Computed values

Calculations on monoclinic Rb$_4$Pd$_2$Se$_3$S [Cm] with DFT-r2SCAN yield a V/N of 28.8 Å³ per atom.
With DFT-PBEsol, we obtain for MgCd2S3 [P-3m1] (-1% biaxial strain in the (0001) plane) a V/N of 18.8 Å³ per atom.
With AM05, we obtain for orthorhombic scandium sesquiselenide [Pnma] a V/N of 20.6 Å³ per atom.
With DFT-PBEsol, we obtain for tetragonal zinc monoselenide [P4$_2$/mnm] a V/N of 23.5 Å³ per atom. In the lab, ZnSe (F-43m) shows a volume of 22.76 Å³/atom (diffraction).
With DFT-PBEsol, we obtain for tetragonal sodium tetrafluoroaurate(III) [I4/mcm] a V/N of 14.0 Å³ per atom. When NaAuF4 (I4/mcm) is measured, the volume is 13.90 Å³/atom (diffraction).
With DFT-r2SCAN, we obtain for orthorhombic In$_5$As$_4$P [Imm2] a V/N of 27.9 Å³ per atom.
Calculations on orthorhombic NiGe [Pnma] (+0.8% biaxial strain in the (010) plane) with AM05 yield a V/N of 13.1 Å³ per atom. In experiments on unstrained NiGe (Pnma), the volume is 13.40 Å³/atom (diffraction).
With DFT-r2SCAN, we obtain for hexagonal ScTlSSe [P$\bar{6}$m2] a V/N of 24.6 Å³ per atom.
With HSE06+D3(BJ), we obtain for orthorhombic ZrSe$_5$ [Cmcm] (-1.6% strain applied along the [001] axis) a V/N of 24.3 Å³ per atom.
Calculations on B19 MoIr (-3% strain applied along the [001] axis) with MACE-MPA-0 (machine-learned potential) yield a V/N of 14.7 Å³ per atom. In experiments on unstrained MoIr (Pmma), the volume is 14.64 Å³/atom (diffraction).
With r2SCAN+SOC, we obtain for tetragonal AgCu$_5$ [P4/mmm] (+0.75% strain applied along the [110] axis) a V/N of 12.5 Å³ per atom.
Calculations on cubic copper(I) tetracyanoborate [P$\bar{4}$3m] ((111)-plane biaxial strain: -1.2%) with PET-OMAD-S (machine-learned potential) yield a V/N of 15.4 Å³ per atom.